Li4OI2 (I4/mmm) by LDA (remark: doubtful: it includes the strain energy of another functional's geometry) -> formation energy -1.8 eV/atom
MgYCuZn (F4̄3m, no. 216) by HSE -> lowest optical phonon at the zone centre (negative if imaginary) 95.84 cm⁻¹
SrOBr (C2/m, no. 12), at 6 GPa by PET-MAD-S 1.6+D3(BJ) (machine-learned potential) (remark: without LO-TO splitting) -> highest zone-center phonon frequency 871 cm-1
Y₂CN₂O₂ (P3̄m1, no. 164) by GGA-PBEsol (remark: without LO-TO splitting) -> highest zone-center phonon frequency 2135 cm-1
CaHN (I4mm, no. 107) by PET-OMAD-S (machine-learned potential) -> volume 11 Å³/atom
PbGe₂Si₂ (Imm2, no. 44) by HSE -> formation energy 0.2 eV/atom
fergusonite LaNbO₄, -1% biaxial strain in the (010) plane by r²SCAN -> lattice constant a 7.326 Å, lattice constant b 11.66 Å, lattice constant c 5.188 Å, density 5.921 g/cm³, mean distance to the nearest neighbour 1.967 Å, shortest distance from O to its first shell of neighbours 1.850 Å; vs experimental value: LaNbO4 (C2/c): a = 7.358, b = 11.538, c = 5.213 Å (single crystal, single-crystal X-ray diffraction, on the paper's own axes); unstrained LaNbO4 (monoclinic, C2/c): density 5.906 g/cm³ (powder, X-ray density, XRD unit cell)
MgBeGe₂P₄ (I4̄, no. 82), -3.6% biaxial strain in the (001) plane, other dimensions held by HSE -> theoretical band gap 1.7 eV